Simulation summary

Calculations on V<sub>2</sub>TlS<sub>2</sub> in I4/mmm, No. 139 (lattice parameters set to Ni<sub>2</sub>TlS<sub>2</sub> values) with DFT (PBE) yield a calculated band gap of 0.00 eV.
In the lab, ZnO (F-43m) shows a band gap of 3.27 eV (zinc blende). With HSE06 hybrid DFT, we obtain for ZnO in F-43m a calculated band gap of 2.38 eV.
With rSCAN, we obtain for fluorite-type PtSn<sub>2</sub> a calculated band gap of 0.00 eV.
As measured, unstrained NiAl (CsCl structure, Pm-3m) has a band gap of 0 eV (metallic, no gap). Calculations on NiAl in P4/mmm (on the lattice of TiAl) with vdW-DF yield a calculated band gap of 0.00 eV.
As measured, unstrained SnO2 (tetragonal, P42/mnm) has a band gap of 3.6 eV. With WC, we obtain for rutile SnO<sub>2</sub> (ε = +1% along [001], all other strain components zero) a calculated band gap of 0.71 eV.
Experiment gives unstrained Zn (P63/mmc) a band gap of 0 eV (a metal, no gap). Calculations on hcp Zn (-1.2% (0001) biaxial strain) with r2SCAN meta-GGA yield a calculated band gap of 0.00 eV.
With AM05, we obtain for 3R-CaGe2 in R-3m a calculated band gap of 0.00 eV.
When SiC (zincblende, F-43m) at ambient pressure is measured, the band gap is 2.42 eV (300 K, indirect). Calculations on 3C-SiC (under 15 GPa pressure) with GW (G0W0@PBE) yield a calculated band gap of 2.20 eV.
Experimentally, LaZn (Pm-3m) has a band gap of 0 eV (B2, a metal, no gap). Calculations on LaZn in Pm-3m, No. 221 with revPBE yield a calculated band gap of 0.00 eV.
In experiments on LuPO4 (I41/amd), the band gap is 8.27 eV (approximate). Calculations on zircon-type LuPO4 in I41/amd with DFT (PBE) yield a calculated band gap of 5.89 eV.
In the lab, NaF (NaCl structure, Fm-3m) at ambient pressure shows a band gap of 12.0 eV (approximate value). With HSE06@PBE, we obtain for rock-salt NaF in Fm-3m, No. 225 (under 3 GPa pressure) a calculated band gap of 8.84 eV.
Calculations on ScGaAlN<sub>3</sub> in P3m1, No. 156 with GW (G0W0@PBE) yield a calculated band gap of 2.55 eV.
In the lab, BP (F-43m) shows a band gap of 2.0 eV (298 K). Calculations on BP in P-6m2, No. 187 with HSE03 yield a calculated band gap of 0.00 eV.
Experimentally, AgBiSe2 (P-3m1) has a band gap of 0.6 eV (at an unstated temperature). Calculations on rhombohedral AgBiSe<sub>2</sub> in R-3m, No. 166 with HSEsol yield a calculated band gap of 0.58 eV.
With DFT-LDA, we obtain for 1T-LiTiS2 in P-3m1 (+1.6% biaxial strain in the (11-20) plane, other dimensions held) a calculated band gap of 0.00 eV.
In the lab, BN (F-43m) shows a band gap of 6.4 eV (zincblende, 300 K, indirect). Calculations on BN in F-43m, No. 216 with DFT (PBE) yield a calculated band gap of 4.45 eV.
With HSE06@PBE, we obtain for InAl<sub>2</sub>P<sub>2</sub>As in P3m1, No. 156 a calculated band gap of 2.05 eV.
Calculations on In2AlP2As in P3m1 with GW (G0W0@PBE) yield a calculated band gap of 1.69 eV.
Experiment gives AgCl (Fm-3m) at ambient pressure a band gap of 3.2 eV (indirect). Calculations on B1 AgCl (under 6 GPa pressure) with GW (G0W0@PBE) yield a calculated band gap of 2.06 eV.
Calculations on rock-salt TaC with DFT (PBEsol) yield a calculated band gap of 0.00 eV.
With PW91, we obtain for CaC<sub>2</sub>-I (+1.5% strain applied along the [110] axis) a calculated band gap of 1.43 eV.
Calculations on B19 TiPt (lattice parameters set to MoPt values) with TPSS yield a calculated band gap of 0.00 eV.
In the lab, BaS (Fm-3m) shows a band gap of 3.81 eV (an indirect gap, at an unstated temperature). With DFT (PBE), we obtain for B1 BaS a calculated band gap of 2.17 eV.
Measurements on Si0.5Ge0.5 (alloy, amorphous) find an optical gap of 1.45 eV (film, hydrogenated a-Si,Ge:H, about 50 at.% Ge, glow discharge, Tauc plot). Calculations on zinc-blende SiGe in F-43m (+0.5% biaxial strain in the (001) plane) with GW (G0W0@PBEsol) yield a calculated band gap of 0.90 eV.